Task: estimate the r²SCAN+D3 result for Cs2AgF4 [Cmce].
Answer: unit-cell parameter a 14.260 Å, unit-cell parameter b 6.406 Å and lattice constant c 6.405 Å

Task: estimate the LAK result for monoclinic Na2Zn3Se4O12 [C2/c].
Answer: unit-cell parameter a 12.207 Å, unit-cell parameter b 6.750 Å, lattice constant c 14.664 Å and angle between the a and c axes 90.41 deg

Task: estimate the revTPSS result for trigonal caesium hexafluorohafnate [P-3m1].
Answer: unit-cell parameter a 6.440 Å and lattice constant c 5.150 Å
Experimentally, Cs2HfF6 (P-3m1) has a = 6.39, c = 5 Å (diffraction).

Q: What does MS2 give for rhombohedral trinickel disulphide [R32]?
A: The unit-cell parameter a is 5.695 Å and the lattice constant c is 7.000 Å.
Experiment gives it a = 5.746, c = 7.134 Å (heazelwoodite, rhombohedral).

Task: estimate the rVV10 result for orthorhombic KYTe2O6 [Pnma].
Answer: unit-cell parameter a 13.540 Å, unit-cell parameter b 6.095 Å and lattice constant c 8.484 Å
When it is measured, a = 13.563, b = 5.991, c = 8.56 Å (298 K, diffraction, on the paper's own axes).

Task: estimate the B3LYP result for hcp lutecium.
Answer: unit-cell parameter a 3.541 Å and lattice constant c 5.639 Å
When Lu (P63/mmc) is measured, a = 3.51 Å (hexagonal).

Q: What does optB88-vdW give for tetragonal ZnEu2Ge2OS6 [P-42_1m]?
A: The unit-cell parameter a is 9.384 Å and the lattice constant c is 6.138 Å.
Experiment gives it a = 9.397, c = 6.159 Å (powder XRD).

Task: estimate the rev-vdW-DF2 result for β-Ti3Au [Pm-3n].
Answer: unit-cell parameter a 5.068 Å
In the lab, it shows a = 5.094 Å (A15).

Q: What does vdW-DF-cx give for graphite (carbon) [P6_3/mmc]?
A: The unit-cell parameter a is 2.467 Å and the lattice constant c is 6.577 Å.
Experiment gives it a = 2.46, c = 6.71 Å (graphite, pyrolytic graphite).

Q: What does DFT-PBEsol give for monoclinic cobalt diphosphide [P2_1/c]?
A: The unit-cell parameter a is 5.476 Å, the unit-cell parameter b is 5.486 Å and the lattice constant c is 5.557 Å.
As measured, it has a = 5.55, b = 5.54, c = 5.61 Å (powder, on the paper's own axes).

Task: estimate the vdW-DF3-opt2 result for gamma-copper monoiodide.
Answer: unit-cell parameter a 6.019 Å
In experiments on it, a = 6.05 Å.

Task: estimate the optB86b-vdW result for orthorhombic NaGe3P3 [Pmc2_1].
Answer: unit-cell parameter a 3.640 Å, unit-cell parameter b 8.341 Å and lattice constant c 10.374 Å
Experimentally, NaGe3P3 (Pmc21) has a = 3.628, b = 8.407, c = 10.332 Å (93 K, diffraction, on the paper's own axes).

Q: What does rVV10 give for Na2Ga2GeS6 [Fdd2]?
A: The unit-cell parameter a is 12.727 Å, the unit-cell parameter b is 22.829 Å and the lattice constant c is 7.230 Å.
Experimentally, Na2Ga2GeS6 (Fdd2) has a = 12.405, b = 22.73, c = 7.274 Å (293 K, diffraction, on the paper's own axes).

Task: estimate the r²SCAN0 result for scheelite-type europium(II) tungstate.
Answer: unit-cell parameter a 5.410 Å and lattice constant c 11.862 Å
Measurements on it find a = 5.411, c = 11.936 Å (scheelite type).

Q: What does AM05 give for rock-salt magnesium monosulfide?
A: The unit-cell parameter a is 5.193 Å.
When MgS (Fm-3m) is measured, a = 5.2 Å (cubic, 298 K).

Q: What does LAK give for tetragonal tellurium(IV) iodide [I4_1/amd]?
A: The unit-cell parameter a is 17.364 Å and the lattice constant c is 12.166 Å.
In experiments on it, a = 16.12, c = 11.2 Å (tetragonal, X-ray diffraction).

Task: estimate the DFT-PBE result for monoclinic copper difluoride [P2_1/c].
Answer: unit-cell parameter a 3.455 Å, unit-cell parameter b 4.616 Å, lattice constant c 5.357 Å and angle between the a and c axes 119.28 deg
In experiments on CuF2 (P21/c), a = 3.302, b = 4.56, c = 5.352 Å (295 K, powder X-ray diffraction, on the paper's own axes).

Task: estimate the DFT-HSE06 result for trigonal Al3Pt2 [P-3m1].
Answer: unit-cell parameter a 4.215 Å and lattice constant c 5.175 Å
As measured, it has a = 4.207, c = 5.173 Å (Ni2Al3 type, powder XRD with LaB6 standard).

Task: estimate the r²SCANh result for hcp hafnium metal.
Answer: unit-cell parameter a 3.205 Å and lattice constant c 5.063 Å
Experimentally, it has a = 3.195, c = 5.051 Å (α, hP2, 298 K).

Task: estimate the RPBE result for cubic Ni2Ti4O [Fd-3m].
Answer: unit-cell parameter a 11.427 Å
In experiments on it, a = 11.328 Å (X-ray and neutron powder diffraction).

Q: What does SCAN give for hexagonal bismuth tellurium chloride [P6_3mc]?
A: The unit-cell parameter a is 4.259 Å and the lattice constant c is 12.922 Å.
Experimentally, BiTeCl (P63mc) has a = 4.241 Å.

Q: What does PBE+D3 give for cadmium tin diphosphide chalcopyrite?
A: The unit-cell parameter a is 5.906 Å and the lattice constant c is 11.567 Å.
In the lab, CdSnP2 (I-42d) shows a = 5.9, c = 11.518 Å (chalcopyrite, 298 K).

Q: What does DFT-PBEsol give for tetragonal beryllium diiodide [I4_1/acd]?
A: The unit-cell parameter a is 12.414 Å and the lattice constant c is 21.022 Å.
As measured, it has a = 12.19, c = 21.325 Å (diffraction).

Q: What does r²SCAN+rVV10 give for Cs3Sb2Br9 [P-3m1]?
A: The unit-cell parameter a is 7.829 Å and the lattice constant c is 9.668 Å.
Measurements on it find a = 7.93, c = 9.716 Å.